- Pt-Ag-Cu compound PtAgCu<sub>2</sub> [P2/m], +1% isotropic strain within the (001) plane: DFT-PBE electronic DOS in a window of about ±0.2 eV centered on the Fermi energy 0.332 states/eV per atom, mean Fermi speed 7.525 10⁵ m/s
- rock-salt ErSb [Fm-3m]: DFT (LDA) electronic DOS in a window of about ±0.2 eV centered on the Fermi energy 8.393 states/eV per atom, mean Fermi speed 0.428 10⁵ m/s, degree of spin polarisation around E<sub>F</sub> -94.46 %, largest local magnetic moment (spin contribution) 2.520 Bohr magnetons [experimental value: ordered moment = 7 μB (powder, for Er, neutron diffraction)]
- Sc-Hf compound ScHf<sub>5</sub> [P-62m]: DFT-PBE electronic DOS in a window of about ±0.2 eV centered on the Fermi energy 0.706 states/eV per atom
- lanthanum tungsten molybdenum nitride (La<sub>2</sub>WMoN<sub>6</sub>) [Pmm2]: DFT-PBE electronic DOS in a window of about ±0.2 eV centered on the Fermi energy 0.084 states/eV per atom
- C15 NbCo<sub>2</sub>: DFT-PBE electronic DOS in a window of about ±0.2 eV centered on the Fermi energy 1.637 states/eV per atom
- TaTiSiGe [Pmm2], constrained to the ZrTiSiGe lattice: RPBE electronic DOS in a window of about ±0.2 eV centered on the Fermi energy 0.536 states/eV per atom
- V-Mo-Zn compound VMoZn<sub>6</sub> [P4/mmm], +2.4% isotropic strain within the (100) plane: vdW-DF electronic DOS in a window of about ±0.2 eV centered on the Fermi energy 0.375 states/eV per atom, strain energy 10.13 meV per atom, ⟨σ<sub>∥</sub>⟩ (tension positive) 4.303 GPa
- tantalum titanium carbide (Ta<sub>2</sub>TiC<sub>3</sub>) [P-3m1]: DFT-PBE electronic DOS in a window of about ±0.2 eV centered on the Fermi energy 0.314 states/eV per atom
- Ni-Cu-In compound Ni<sub>3</sub>Cu<sub>3</sub>In<sub>2</sub> [R3m], pressure: 3 GPa: DFT-PBEsol electronic DOS in a window of about ±0.2 eV centered on the Fermi energy 0.521 states/eV per atom
- layered perovskite Sr<sub>2</sub>MoO<sub>4</sub>: SCAN electronic DOS in a window of about ±0.2 eV centered on the Fermi energy 0.337 states/eV per atom
- PbHgSeTe [R3m], constrained to the CdHgSeTe lattice: DFT-PBEsol (remark: doubtful) electronic DOS in a window of about ±0.2 eV centered on the Fermi energy 0.050 states/eV per atom
- Li3Ag3Sn2 [Pmm2], -4.5% biaxial strain in the (001) plane: PBEsol+D3(BJ) electronic DOS in a window of about ±0.2 eV centered on the Fermi energy 0.301 states/eV per atom
- K-Bi-Pb compound K<sub>2</sub>BiPb<sub>3</sub> [R-3m]: r²SCAN+rVV10 (remark: doubtful) electronic DOS in a window of about ±0.2 eV centered on the Fermi energy 0.462 states/eV per atom
- gamma-Fe: DFT-PBEsol (remark: not the ground state) electronic DOS in a window of about ±0.2 eV centered on the Fermi energy 1.776 states/eV per atom, mean Fermi speed 3.483 10⁵ m/s, largest local magnetic moment (spin contribution) 0.000 Bohr magnetons [experimental value: ordered moment = 0.7 μB (fcc, for Fe, metastable fcc phase)]
- La-Hg compound LaHg<sub>2</sub> [P6/mmm]: DFT-PBE electronic DOS in a window of about ±0.2 eV centered on the Fermi energy 0.760 states/eV per atom, mean Fermi speed 5.089 10⁵ m/s
- C49 TiSi2 [Cmcm]: revPBE electronic DOS in a window of about ±0.2 eV centered on the Fermi energy 0.269 states/eV per atom
- CuSiO<sub>3</sub> [Pmn2<sub>1</sub>]: optB88-vdW electronic DOS in a window of about ±0.2 eV centered on the Fermi energy 0.362 states/eV per atom
- Ca-Y-Ag compound CaY<sub>6</sub>Ag [P-6m2]: PBE+SOC electronic DOS in a window of about ±0.2 eV centered on the Fermi energy 1.937 states/eV per atom
- fcc Ag: SCAN electronic DOS in a window of about ±0.2 eV centered on the Fermi energy 0.254 states/eV per atom
- Au-Cu-Sn compound AuCuSn<sub>2</sub> [Imm2], (100) biaxial strain, ε<sub>∥</sub> = +3%, ε<sub>⊥</sub> = 0: DFT (LDA) electronic DOS in a window of about ±0.2 eV centered on the Fermi energy 0.371 states/eV per atom
- LaGdCuO4 [I4mm], +1.5% biaxial strain in the (001) plane: DFT-PBE (remark: doubtful) electronic DOS in a window of about ±0.2 eV centered on the Fermi energy 0.137 states/eV per atom, degree of spin polarisation around E<sub>F</sub> 16.02 %
- Ti-Ta-W compound TiTaW<sub>6</sub> [Pmmm], (001) biaxial strain, ε<sub>∥</sub> = +1.6%, ε<sub>⊥</sub> = 0: DFT-PBEsol electronic DOS in a window of about ±0.2 eV centered on the Fermi energy 0.521 states/eV per atom, strain energy 15.28 meV per atom, ⟨σ<sub>∥</sub>⟩ (tension positive) 9.656 GPa
- NbMo [Cmmm], +5.4% shear strain between [010] and [001]: DFT-PBE electronic DOS in a window of about ±0.2 eV centered on the Fermi energy 0.647 states/eV per atom, mean Fermi speed 7.287 10⁵ m/s, strain energy 17.63 meV per atom, stress in shear 6.100 GPa
- gallium vanadium sulfide (GaVS<sub>4</sub>) [Cmmm]: DFT-r2SCAN (remark: doubtful) electronic DOS in a window of about ±0.2 eV centered on the Fermi energy 0.329 states/eV per atom